| Formula | Symmetry | System | Functional | Remark | Result | observed |
|---|---|---|---|---|---|---|
| Sn₄S₇Se | Cm | +1.5% (100) biaxial strain | PBE+D3(BJ) | - | lattice parameter a 13.20 Å; b 3.746 Å; cell parameter along the c axis 12.96 Å; mass density 4.627 g/cc; mean nearest-neighbor separation 2.605 Å; shortest center-to-vertex distance in the Se coordination polyhedron 2.708 Å | - |
| AgGaTe2 | I-42d | - | DFT-PBEsol | - | lattice parameter a 6.270 Å; cell parameter along the c axis 12.14 Å; mass density 6.022 g/cc; mean nearest-neighbor separation 2.663 Å | a = 6.3 Å (chalcopyrite, 300 K), density = 6.05 g/cm³ (chalcopyrite, X-ray) |
| Al₂B₃N₄P | Cm | at a pressure of 3 GPa | rev-vdW-DF2 | - | lattice parameter a 21.92 Å; b 2.876 Å; cell parameter along the c axis 3.384 Å; mass density 2.701 g/cc; mean nearest-neighbor separation 1.540 Å; shortest center-to-vertex distance in the B coordination polyhedron 1.390 Å | - |
| FeCoPtNi | Pmmm | at a pressure of 6 GPa | DFT-PBE | - | lattice parameter a 3.604 Å; b 3.621 Å; cell parameter along the c axis 3.708 Å; mass density 12.65 g/cc; mean nearest-neighbor separation 2.555 Å; shortest center-to-vertex distance in the Co coordination polyhedron 2.555 Å | - |
| Ba₂S₃ | I4₁md | uniaxial [001] strain of +4.5% | DFT-PBEsol | - | lattice parameter a 5.783 Å; cell parameter along the c axis 16.63 Å; mass density 4.429 g/cc; mean nearest-neighbor separation 2.649 Å; shortest center-to-vertex distance in the S coordination polyhedron 2.106 Å; maximum distance from S to its first-shell neighbors 3.342 Å | unstrained Ba2S3 (I41md): a = 6.112, c = 15.95 Å (single crystal, X-ray diffraction), density = 4.13 g/cm³ (single crystal, X-ray density, X-ray diffraction) |
| Ba₂ZrTaO₆ | P4/mmm | - | DFT-r2SCAN | - | lattice parameter a 4.147 Å; cell parameter along the c axis 8.320 Å; mass density 7.460 g/cc; mean nearest-neighbor separation 2.229 Å | - |
| NdAlSi | I4₁md | -1.5% (001) biaxial strain | DFT-PBE | - | lattice parameter a 4.192 Å; cell parameter along the c axis 14.70 Å; mass density 5.127 g/cc; mean nearest-neighbor separation 2.684 Å; shortest center-to-vertex distance in the Al coordination polyhedron 2.427 Å; maximum distance from Al to its first-shell neighbors 2.439 Å | unstrained NdAlSi (I41md): a = 4.197, c = 14.492 Å (single crystal, 100 K, single-crystal neutron diffraction) |
| SnZnO₂ | P4mm | at a pressure of 1.5 GPa | PBE+D3(BJ) | - | lattice parameter a 3.855 Å; cell parameter along the c axis 4.236 Å; mass density 5.699 g/cc; mean nearest-neighbor separation 2.065 Å; shortest center-to-vertex distance in the Sn coordination polyhedron 2.219 Å; maximum distance from Sn to its first-shell neighbors 2.219 Å | - |
| GeSiN2O | Cm | - | DFT-PBE | - | lattice parameter a 5.675 Å; b 9.169 Å; cell parameter along the c axis 5.034 Å; mass density 3.671 g/cc; mean nearest-neighbor separation 1.721 Å; lattice parameter β (conventional cell) 90.52 degrees | - |
| Ba2MgF6 | P-3m1 | - | DFT-PBE | - | lattice parameter a 4.282 Å; cell parameter along the c axis 9.773 Å; mass density 4.419 g/cc; mean nearest-neighbor separation 2.369 Å | - |
| Ti₂NbAl₅ | Pmm2 | -2% (100) biaxial strain | DFT-PBE | - | lattice parameter a 3.980 Å; b 3.958 Å; cell parameter along the c axis 8.024 Å; mass density 4.250 g/cc; mean nearest-neighbor separation 2.748 Å; shortest center-to-vertex distance in the Al coordination polyhedron 2.719 Å | - |
| trigonal Se | P3221 | -1.5% uniaxial strain along [11-20] | r2SCAN+D3(BJ) | doubtful | lattice parameter a 4.323 Å | unstrained Se (hexagonal, P3121): a = 4.36 Å (298 K) |